Calculated properties

Task: estimate the rSCAN result for NbRu4Zn2Ge (niobium ruthenium zinc germanide) (space group P4/mmm).
Answer: E_f -0.3 eV per atom

Q: What does HSE06+BSE give for HfZr2TiO8 (space group Cmmm)?
A: The lowest direct exciton binding energy is 0.708 eV and the BSE refractive index at 589 nm is 2.279.

Q: What does DFT (PBEsol) give for stannite copper cadmium germanium selenide (space group I-42m) (+1.6% uniaxial strain along [100], other dimensions held) (remark: without LO-TO splitting)?
A: The top zone-centre optical mode is 254 cm^-1.
In the lab, unstrained Cu2CdGeSe4 (Pmn21) shows a highest zone-centre phonon of 277 cm⁻¹ (powder, 295 K, micro-Raman).

Task: estimate the r2SCAN+D3(BJ) result for KAgMgSeS (space group P-1).
Answer: average high-frequency dielectric constant 4.164 and directionally averaged long-wavelength refractive index 2.041

Task: estimate the PET-MAD-S 1.6 (machine-learned potential) result for intermetallic ScPt2Zn3 (space group P6/mmm) (remark: without LO-TO splitting).
Answer: top zone-centre optical mode 297 cm^-1

Task: estimate the BLYP result for ordered Mg1.5Zn0.5Au (space group P4/mmm).
Answer: volume 19 Å3/atom

Q: What does BLYP give for YAl3O6 (yttrium aluminum oxide) (space group R3)?
A: The volume is 10 Å3/atom.

Q: What does SevenNet-0 (machine-learned potential) give for YSi2 (yttrium disilicide) (space group P6/mmm)?
A: The lowest optical phonon frequency at Γ (imaginary shown as negative) is -51.74 cm^-1.

Task: estimate the DFT (r2SCAN) result for Ba4Pt2ZnCuSb4 (space group Imm2) (-2% uniaxial strain along [001]).
Answer: lowest optical phonon frequency at Γ (imaginary shown as negative) 47.85 cm^-1

Q: What does DFT (PBEsol) give for In2Au4SbBi (space group Fmmm)?
A: The lattice parameter a is 8.037 Å, the unit cell dimension b is 8.061 Å, the cell length c is 11.42 Å, the density is 12.11 g/cm3 and the avg. NN distance r_NN is 2.826 Å.

Task: estimate the hybrid DFT (HSE06) result for SiC (space group Pnnm).
Answer: calculated smallest direct gap 2.847 eV
Experiment gives SiC (cubic, F-43m) a smallest direct gap of 6.0 eV (300 K).

Task: estimate the DFT (PBEsol) result for TaNb3Co4Ge4 (space group P-43m).
Answer: average high-frequency dielectric constant 21.87, directionally averaged long-wavelength refractive index 4.677 and refractive index difference n_e − n_o 0.000

Task: estimate the rev-vdW-DF2 result for Y2BiO2 (yttrium bismuth oxide) (space group I4/mmm).
Answer: volume 20 Å3/atom

Task: estimate the DFT (r2SCAN) result for TiIr3O8 (space group R-3).
Answer: volume 10 Å3/atom

Q: What does PET-OMAD-S (machine-learned potential) give for Sc2MoB6 (space group P6/mmm)?
A: The incompressibility is 212 GPa.

Task: estimate the GFN1-xTB (tight binding) result for Ti3HfCN3 (space group P4/mmm).
Answer: lowest optical phonon frequency at Γ (imaginary shown as negative) 125.7 cm^-1

Q: What does hybrid DFT (HSE06) give for BaPt2As (barium platinum arsenide) (space group I-42d) (-3% uniaxial strain along [110], other dimensions held)?
A: The calculated bandgap energy is 0.0 eV.

Q: What does DFT (PBEsol) give for LaScTa2O8 (lanthanum scandium tantalum oxide) (space group C2) (-2% biaxial strain in the (100) plane)?
A: The strain energy is 9.735 meV/atom and the average in-plane normal stress (+ tensile, − compressive) is -6.588 GPa.

Task: estimate the PET-OMat-S (machine-learned potential) result for VCrTi2Ta2C6 (space group C2).
Answer: G_VRH 174.5 GPa, aggregate Young's modulus Y (VRH) 429.7 GPa, ω_max(Γ) of the simulation cell 765.9 cm^-1, ν (Hill average) 0.231, speed of sound (longitudinal, polycrystalline) 7.615 km/s and aggregate shear-wave velocity V_S 4.503 km/s

Task: estimate the DFT (PBEsol) result for SrSi2-type barium disilicide (+0.5% uniaxial strain along [001]).
Answer: lowest optical phonon frequency at Γ (imaginary shown as negative) 54.67 cm^-1

Task: estimate the DFT (PBEsol) result for LiFeSn2O6 (lithium iron tin oxide) (space group R3) (remark: not the ground state).
Answer: volume 11 Å3/atom

Q: What does DFT (PBEsol) give for intermetallic Sr2IrGa (space group R3m) (remark: doubtful)?
A: The average v_F is 3.628 10⁵ m/s.

Task: estimate the MACE-MPA-0 (machine-learned potential) result for Sr2K2NiO2S2 (space group I4/mmm).
Answer: incompressibility 30 GPa

Task: estimate the rev-vdW-DF2 result for RbK2LaCl6 (rubidium potassium lanthanum chloride) (space group R3) (+4.5% uniaxial strain along [0001]).
Answer: calculated bandgap energy 4.6 eV

Q: What does DFT (r2SCAN) give for CsAuAlF6 (cesium gold aluminum fluoride) (space group C2)?
A: The volume is 19 Å3/atom.

Q: What does hybrid DFT (HSE06) give for ordered In0.5Ga0.25Al0.25S (space group I-4)?
A: The calculated bandgap energy is 2.2 eV.

Task: estimate the DFT (PBEsol) result for HfW3B4 (space group Pmm2).
Answer: density of states N(E) averaged over approximately E_F ± 0.2 eV 0.327 states/eV per atom, G_VRH 201.1 GPa, aggregate Young's modulus Y (VRH) 495.9 GPa, ν (Hill average) 0.233, speed of sound (longitudinal, polycrystalline) 6.214 km/s and aggregate shear-wave velocity V_S 3.667 km/s

Task: estimate the DFT (PBEsol) result for ordered Sc0.4In0.2Al0.4N (space group R3m).
Answer: θ_D from the mean sound velocity 784.7 K

Q: What does optB86b-vdW give for Sr2LaTaSe6 (space group R-3) (remark: doubtful)?
A: The electron effective mass m* is 0.42 m_0.

Task: estimate the DFT (r2SCAN) result for K2SrCd2S4 (potassium strontium cadmium sulfide) (space group C2/m) (on the lattice of K2SrZn2S4).
Answer: lowest optical phonon frequency at Γ (imaginary shown as negative) 49.17 cm^-1

Task: estimate the PET-OMAD-S (machine-learned potential) result for CdAs2 (space group I4122) (-1.6% uniaxial strain along [001]).
Answer: strain energy 0.961 meV/atom and σ (uniaxial, tension positive) -0.786 GPa

Q: What does DFT (PBEsol) give for Ti3ReCo2 (space group P4/mmm) (remark: without LO-TO splitting)?
A: The top zone-centre optical mode is 332 cm^-1.